DFT results

Task: estimate the revPBE result for the (110) facet of cubic Fe [Fm-3m, cubic] (3.6 Å film) (remark: doubtful).
Answer: work function Φ 4.32 eV
In experiments on Fe (phase not stated), the work function is 4.5 eV (single crystal, (110) face, stepped surface).

Q: What does DFT (PBEsol) give for the (11-20) surface of AgAl3 [P-6m2] (4.3 Å film)?
A: The work function Φ is 4.42 eV.

Q: What does rev-vdW-DF2 give for the (001) surface of W2MoSi6 [Fmmm] (13.6 Å film)?
A: The work function Φ is 4.60 eV.

Task: estimate the DFT-LDA result for a slab cut parallel to the (010) plane of Sn2GeSi (about 8 Å thick (on the ordered crystal's own axes), with As for the outermost Ge).
Answer: work function Φ 4.54 eV

Q: What does DFT-LDA give for the (11-20) facet of rhombohedral AlIr [R-3m, rhombohedral] (4.2 Å film)?
A: The work function Φ is 4.65 eV.

Task: estimate the DFT (r2SCAN) result for the (101) facet of tetragonal Ni2TlSe2 [I4/mmm, tetragonal] (3.7 Å film).
Answer: work function Φ 4.55 eV

Q: What does DFT (PBEsol) give for the (0001) facet of rhombohedral ZnGaAl [R-3m, rhombohedral] (13.8 Å film)?
A: The work function Φ is 4.31 eV.

Task: estimate the DFT (PBEsol) result for the (110) facet of tetragonal NaScHgCd [P4mm, tetragonal] (7.4 Å film).
Answer: work function Φ 3.34 eV

Task: estimate the DFT-LDA result for a freestanding sheet of 1T-TiTe2 (3 layers).
Answer: work function Φ 5.05 eV
Experimentally, TiTe2 (1T-CdI2 type, P-3m1) has a work function of 5.5 eV ((001) face, very-low-energy electron diffraction).

Task: estimate the DFT (PBEsol) result for the (111) surface of Pd [Fm-3m] (9.0 Å film).
Answer: work function Φ 5.37 eV
Experiment gives the (111) surface of Pd (Fm-3m) a work function of 5.44 eV ((111) face).

Q: What does DFT (PBEsol) give for the (001) surface of Be3Cu [C2/m] (19.3 Å film)?
A: The work function Φ is 4.50 eV.

Task: estimate the DFT (PBE) result for the (001) facet of B20 CoSi (8.9 Å film).
Answer: work function Φ 4.50 eV
In the lab, CoSi (P213) shows a work function of 4.87 eV (polycrystal).

Task: estimate the DFT-LDA result for the (010) facet of orthorhombic HfWO4 [Cmmm, orthorhombic] (10.4 Å film).
Answer: work function Φ 3.95 eV

Q: What does RPBE give for a freestanding sheet of VCrCl6?
A: The work function Φ is 5.96 eV.

Q: What does DFT (r2SCAN) give for a slab cut parallel to the (100) plane of TiNiSi2 (about 8 Å thick (on the ordered crystal's own axes), with Nb for the outermost Ti)?
A: The work function Φ is 4.40 eV.

Task: estimate the DFT (PBE) result for a freestanding sheet of TaNbS4.
Answer: work function Φ 5.18 eV

Q: What does DFT (PBE) give for a slab cut parallel to the (110) plane of CoFe (about 10 Å thick, with Hf for the outermost Fe)?
A: The work function Φ is 3.71 eV.

Q: What does PBE+D3(BJ) give for a freestanding sheet of trigonal HfSeTe [P3m1, trigonal] (4 layers) (remark: doubtful)?
A: The work function Φ is 4.84 eV.

Task: estimate the DFT (PBEsol) result for the (001) facet of monoclinic MoRuNi [C2/m, monoclinic] (12.0 Å film).
Answer: work function Φ 4.90 eV

Task: estimate the revPBE result for the (110) surface of rock-salt PbSe [Fm-3m] (6.5 Å film).
Answer: work function Φ 4.02 eV

Q: What does MS2 give for a freestanding sheet of 3R-NbS2 (1 layer)?
A: The work function Φ is 6.17 eV.

Task: estimate the PBE+D3(BJ) result for a sheet of VNbS4 [Pm] (2 layers).
Answer: work function Φ 5.97 eV

Task: estimate the revPBE result for the (101) facet of tetragonal FeO [P42/mmc, tetragonal] (7.3 Å film) (remark: not the ground state).
Answer: work function Φ 3.92 eV
Experiment gives FeO (NaCl type, Fm-3m) a work function of 3.85 eV.

Task: estimate the DFT (PBEsol) result for the (010) facet of orthorhombic HfTiN [Cmmm, orthorhombic] (3.7 Å film).
Answer: work function Φ 3.79 eV